First-principles data

1. LiS (P-62m): PBEsol cell volume per atom 16.5 Å³/atom
2. Zn6Se2STe3 (P31m): LDA cell volume per atom 23.8 Å³/atom
3. SnO2 (P3121): PBEsol cell volume per atom 16.4 Å³/atom; vs measured: SnO2 (P42/mnm): volume 11.91 Å³/atom (diffraction)
4. rutile-type MgH2: r²SCAN+D3(BJ)-ATM cell volume per atom 9.9 Å³/atom; vs measured: volume 10.27 Å³/atom (diffraction)
5. trigonal Te (P3121): revTPSS cell volume per atom 33.9 Å³/atom; vs measured: volume 33.94 Å³/atom (diffraction)
6. TaNbTe8 (P422): PBEsol cell volume per atom 28.4 Å³/atom
7. Na3LiH4 (Pm-3m): PBEsol cell volume per atom 12.4 Å³/atom
8. NaTaO3 (R-3): PBEsol cell volume per atom 12.9 Å³/atom; vs measured: NaTaO3 (Pnma): volume 11.74 Å³/atom (diffraction)
9. MgSiO3 (C2/m): rigid-ion Morse (force field) cell volume per atom 10.2 Å³/atom; vs measured: MgSiO3 (Pbca): volume 10.42 Å³/atom (diffraction)
10. Ni2GaSb (Pmn21): PET-OMat-S (machine-learned potential) cell volume per atom 15.4 Å³/atom
11. Pb2TeS (P4/mmm): PBEsol cell volume per atom 29.7 Å³/atom
12. CoPt2Si6 (Immm): SevenNet-l3i5 (machine-learned potential) cell volume per atom 14.8 Å³/atom